{"compound": "chromium niobium hafnium nitride Cr3NbHf2N6", "space_group": "P3m1", "method": "HSE03", "net magnetization [Bohr magnetons per atom]": 0.7}
{"compound": "TiRh6Ga", "space_group": "P4/mmm", "method": "PET-OMat-S (machine-learned potential)", "atomic volume [Å3/atom]": 14}
{"compound": "Ge2Bi2S5", "system": "two-dimensional crystal", "method": "PBEsol", "VBM depth below vacuum [eV]": 5.8}
{"compound": "hafnium nickel silicide Hf2NiSi2", "space_group": "C2/m", "system": "+2.4% (001) biaxial strain, out-of-plane dimension fixed", "method": "r²SCAN", "calculated band gap [eV]": 0.0}
{"compound": "intermetallic CeIr3", "space_group": "R-3m", "system": "under uniaxial strain of +1.6% in the [11-20] direction", "method": "BEEF-vdW", "DOS within ~0.4 eV of EF [states/eV per atom]": 1.940, "strain-induced change in total energy [meV per atom]": 2.323, "uniaxial normal stress (compression negative) [GPa]": 2.309}
{"compound": "potassium magnesium fluoride KMg2F5", "space_group": "Immm", "method": "r²SCAN", "electron effective mass m* [m₀]": 0.53}
{"compound": "hafnium telluride HfTe", "space_group": "P4/nmm", "system": "under biaxial strain of +3.6% in the (001) plane", "method": "LDA", "DOS within ~0.2 eV of EF [states/eV per atom]": 0.484, "⟨vF⟩ [10⁵ m/s]": 3.176, "strain-induced change in total energy [meV per atom]": 35.51, "average in-plane stress (tensile positive) [GPa]": 6.814}
{"compound": "ZnMn2TiO6", "space_group": "R3", "system": "+1.5% biaxial strain in the (0001) plane, other dimensions held", "method": "r2SCAN+rVV10", "remark": "doubtful", "direction-averaged hole mass mh (harmonic mean) [m₀]": 3.409}
{"compound": "Cu2MnGeS4", "space_group": "I-42m", "system": "under biaxial strain of +1% in the (001) plane", "method": "HSE06", "largest local magnetic moment (spin contribution) [μB]": 4.454, "experiment": "unstrained Cu2MnGeS4 (Pmn21): ordered moment = 4.3 μB (for Mn, neutron diffraction)"}
{"compound": "ZrNi8", "space_group": "I4/mmm", "system": "spins ferromagnetic", "method": "r²SCAN", "DOS within ~0.4 eV of EF [states/eV per atom]": 0.964, "spin polarisation of the electronic states near the Fermi level [%]": -62.88, "largest local magnetic moment (spin contribution) [μB]": 0.507}
{"compound": "CdMg3O4", "space_group": "Pmm2", "method": "MACE-MPA-0 (machine-learned potential)", "G_Hill [GPa]": 37.90, "Hill Young's modulus EH [GPa]": 100.5, "νH": 0.326, "speed of sound (longitudinal, polycrystalline) [km/s]": 6.135, "transverse sound velocity vt of the polycrystalline aggregate [km/s]": 3.116, "elastic-constant Debye temperature TD [K]": 439.3}
{"compound": "LaCu2BiO2Se2", "space_group": "Cmm2", "method": "SevenNet-0 (machine-learned potential)", "G_Hill [GPa]": 25.21, "Hill Young's modulus EH [GPa]": 67.71, "νH": 0.343, "speed of sound (longitudinal, polycrystalline) [km/s]": 3.715, "transverse sound velocity vt of the polycrystalline aggregate [km/s]": 1.815, "elastic-constant Debye temperature TD [K]": 231.5}